First-principles data

B2 ZnY (Pm-3m); DFT-PBEsol; cell volume per atom 21.8 Å³ per atom [experiment: volume 22.56 Å³/atom (diffraction)]
β-manganese dioxide, (001) in-plane biaxial strain of -1%; PET-OMat-S (machine-learned potential); cell volume per atom 9.6 Å³ per atom [experiment: unstrained MnO2 (P42/mnm): volume 9.26 Å³/atom (diffraction)]
hexagonal cadmium telluride; SevenNet-l3i5 (machine-learned potential); cell volume per atom 36.4 Å³ per atom [experiment: CdTe (F-43m): volume 34.01 Å³/atom (diffraction)]
zirconium germanate (P21212); SevenNet-0 (machine-learned potential); cell volume per atom 11.2 Å³ per atom [experiment: ZrGeO4 (I41/a): volume 10.41 Å³/atom (diffraction)]
Li8HfO6 (R-3); DFT-PBEsol; cell volume per atom 8.8 Å³ per atom
InB4N4P (R3m); DFT-PBE; cell volume per atom 8.8 Å³ per atom
SnGe3Se3Te (Pm); DFT (LDA); cell volume per atom 23.9 Å³ per atom
rutile titanium dioxide (P42/mnm), (001) in-plane biaxial strain of +2.25%; GFN1-xTB (tight binding); cell volume per atom 9.6 Å³ per atom [experiment: unstrained TiO2 (P42/mnm): volume 10.41 Å³/atom (diffraction)]
Si6C5Ge (P3m1), at 4.5 GPa; PET-OMat-S (machine-learned potential); cell volume per atom 11.9 Å³ per atom
NbLi4O4 (I4/m), (001) in-plane biaxial strain of +1.5%; DFT-PBEsol; cell volume per atom 10.7 Å³ per atom
GaLuO3 (P63/mmc); DFT-PBE; cell volume per atom 12.4 Å³ per atom
alpha-magnesium orthosilicate, +0.75% uniaxial deformation along [100]; PET-MAD-S 1.6 (machine-learned potential); cell volume per atom 10.4 Å³ per atom [experiment: unstrained Mg2SiO4 (Pnma): volume 10.37 Å³/atom (diffraction)]
Al2AgTi (Fm-3m); PET-OMat-S (machine-learned potential); cell volume per atom 16.4 Å³ per atom
tantalum phosphide (P-6m2), at 2.5 GPa; PET-OMat-S (machine-learned potential); cell volume per atom 15.7 Å³ per atom
Cu3Sr2O5 (Immm), (100) in-plane biaxial strain of -1%; DFT-PBEsol; cell volume per atom 12.1 Å³ per atom
ordered Hf0.5Zr0.5O2 (Pmmn), +1.6% uniaxial deformation along [001]; PET-OMat-S (machine-learned potential); cell volume per atom 11.5 Å³ per atom
Hf2LaKO6 (P4/mmm); SevenNet-0+D3(BJ) (machine-learned potential); cell volume per atom 13.8 Å³ per atom
SnTiSr2O6 (I4/m), (001) in-plane biaxial strain of +1.2%; optB88-vdW; cell volume per atom 13.2 Å³ per atom
AgCoAs4 (P21/c); DFT-PBE; cell volume per atom 18.1 Å³ per atom
Al2NP (R3m), +2% uniaxial strain along [1-100]; DFT-PBEsol; cell volume per atom 15.1 Å³ per atom
cubic perovskite KNiF3 (Pm-3m); DFT-PBE; cell volume per atom 13.3 Å³ per atom
Al3CoTi2 (Pmm2); MACE-MPA-0 (machine-learned potential); cell volume per atom 14.8 Å³ per atom
SnGeSi2O8 (P2/m); DFT-PBE; cell volume per atom 9.6 Å³ per atom
InCuAg (I4mm), -0.5% uniaxial deformation along [001]; DFT (r2SCAN); cell volume per atom 16.8 Å³ per atom